DFT results

compound & symmetry & case & functional & remark & result & measured \\
\hline
intermetallic ErGa$_3$ & Pm-3m & under an applied pressure of 10 GPa & PBEsol & - & a-axis lattice constant 4.016 Å; volumetric mass density 9.652 g/cm^3; nearest-neighbor distance averaged over all atoms 2.840 Å; shortest Ga nearest-neighbour distance 2.840 Å; maximum distance from Ga to its first-shell neighbors 2.840 Å; relative change in volume ΔV/V$_0$ -10.28 % & ErGa3 (Pm-3m) at ambient pressure: a = 4.211 Å (diffraction) \\
CdMg$_4$S$_3$Se$_2$ & R3m & - & PBEsol & - & volume 24 Å³/atom & - \\
A15 V$_3$Si & - & under biaxial strain of +1% in the (001) plane & PBEsol & - & strain energy 1.006 meV/atom; half-trace of the in-plane stress tensor (compression negative) 2.482 GPa & - \\
In4PAsSb2 & P3m1 & - & r2SCAN & - & volume 31 Å³/atom & - \\
cobalt thallium selenide Co$_2$TlSe$_2$ & I4/mmm & - & PBEsol & - & calculated band-gap energy 0.0 eV & - \\
Rb4PdPtC4 & C2/m & +1.5% shear strain between [010] and [100] & HSE06@PBE & - & calculated smallest direct gap 2.207 eV & - \\
intermetallic PtAu & P-6m2 & under biaxial strain of +2.25% in the (0001) plane & PET-OMAD-S (machine-learned potential) & without LO-TO splitting & highest Γ-point phonon frequency 179 cm⁻¹ & - \\
Pd$_2$Co$_2$GeSi & P-6m2 & - & PET-OMat-S (machine-learned potential) & not the ground state & formation energy per atom -0.2 eV per atom & - \\
cadmium zinc tin oxide CdZnSnO$_4$ & Pmc2$_1$ & under an applied pressure of 8 GPa & MACE-MPA-0+D3(BJ) (machine-learned potential) & - & volume 11 Å³/atom & - \\
CuGaS2 & P3m1 & +1% biaxial strain in the (0001) plane & PBEsol & - & density of states N(E) averaged over approximately E$_F$ ± 0.2 eV 0.130 states/eV per atom; strain energy 1.679 meV/atom; half-trace of the in-plane stress tensor (compression negative) 1.469 GPa & - \\
MgCdZnS3 & P3m1 & - & PBEsol & - & electron effective mass 0.18 mₑ & - \\
intermetallic RuIr$_2$Co & C2/m & under biaxial strain of +1.6% in the (001) plane & TPSS & - & magnetic moment per atom 0.4 μB/atom & - \\
Al$_8$As$_7$Bi & Pmm2 & - & PBE & doubtful & electron effective mass 0.30 mₑ & - \\
Na$_6$SiS & P-6m2 & - & PBE & doubtful: it includes the strain energy of another functional's geometry & formation energy per atom -0.3 eV per atom & - \\
intermetallic TaW$_2$Ti & Pmmm & at the lattice parameters of TaW$_2$Mo & PBEsol & - & nearest-neighbor distance averaged over all atoms 2.744 Å; avg. NN distance at the Ti site (8 neighbors) 2.750 Å & - \\
Zr$_4$C$_3$N & R-3m & under biaxial strain of -0.75% in the (0001) plane & PBEsol & - & a-axis lattice constant 3.261 Å; cell length c 32.26 Å; volumetric mass density 6.958 g/cm^3; nearest-neighbor distance averaged over all atoms 2.292 Å; shortest C nearest-neighbour distance 2.271 Å; maximum distance from C to its first-shell neighbors 2.350 Å & - \\
iron manganese telluride FeMn$_3$Te$_4$ & C2/m & - & PBE & - & D(E$_F$) 0.773 states/eV per atom; spin polarization near E$_F$ 78.24 %; max. atomic spin moment m$_s$ 3.888 μB & - \\
cobalt platinum nickel silicide CoPt$_2$NiSi$_4$ & Pm & ε_[001] = +2%, uniaxial & vdW-DF-C09 & - & density of states N(E) averaged over approximately E$_F$ ± 0.2 eV 0.260 states/eV per atom & - \\
potassium cadmium manganese fluoride K$_4$CdMn$_3$F$_{12}$ & Cmmm & - & r2SCAN & - & magnetic moment per atom 0.2 μB/atom & - \\
Fe$_4$CdB$_4$Pb & Cmmm & - & PBE & - & magnetic moment per atom 0.4 μB/atom & - \\
Cs$_2$Cd$_2$Cl$_3$Br$_3$ & Pmm2 & - & MS2 & - & calculated smallest direct gap 1.556 eV & - \\
SnGe$_5$N$_8$ & R-3m & -2.4% equibiaxial strain in (11-20), other strain components zero & PBEsol & - & calculated band-gap energy 1.6 eV & - \\
Ge$_2$Si & P3m1 & - & LDA & - & bulk modulus B 82 GPa & - \\
alpha-quartz SiO$_2$ & - & under biaxial strain of +1.5% in the (0001) plane & PET-OMAD-S (machine-learned potential) & without LO-TO splitting & highest Γ-point phonon frequency 1127 cm⁻¹ & unstrained SiO2 (P3221): highest zone-centre phonon 1157 cm⁻¹ (1.5 K, infrared reflectivity fit) \\
CsCl-type AlIr & - & - & PBE & - & volume 14 Å³/atom & - \\
tantalum tungsten molybdenum nitride TaWMo$_2$N$_4$ & P3m1 & ε_[0001] = -0.5%, uniaxial & PBEsol & - & a-axis lattice constant 2.849 Å; cell length c 11.40 Å; volumetric mass density 12.70 g/cm^3; nearest-neighbor distance averaged over all atoms 2.150 Å; shortest N nearest-neighbour distance 2.124 Å; maximum distance from N to its first-shell neighbors 2.252 Å & - \\
Cd$_4$Se$_3$S & P-43m & - & Stillinger-Weber (force field) & without LO-TO splitting & highest Γ-point phonon frequency 344 cm⁻¹ & - \\
wurtzite ZnS & P6$_3$mc & - & r2SCAN & - & electron effective mass 0.20 mₑ & electron mass 0.28 m_e (experimental value quoted from Madelung's 1992 compilation) \\
SnGeBi$_2$Sb$_2$Se$_8$ & P2 & - & MACE-MPA-0 (machine-learned potential) & - & volume 29 Å³/atom & - \\
lithium antimonide Li$_3$Sb & P4/mmm & - & PBEsol & - & volumetric mass density 3.303 g/cm^3; nearest-neighbor distance averaged over all atoms 2.930 Å; a-axis lattice constant 4.144 Å; cell length c 4.175 Å; avg. NN distance at the Li site (12 neighbors) 2.937 Å & Li3Sb (phase not stated): density 3.2 g/cm³ (290 K) \\
Mo4S6SeTe & Pm & at 2 GPa & GLLB-SC & - & hole eff. mass (directional harmonic avg.) 0.772 mₑ & - \\
Ti4SSe7 & P3m1 & - & rev-vdW-DF2 & - & formation energy per atom -1.2 eV per atom & - \\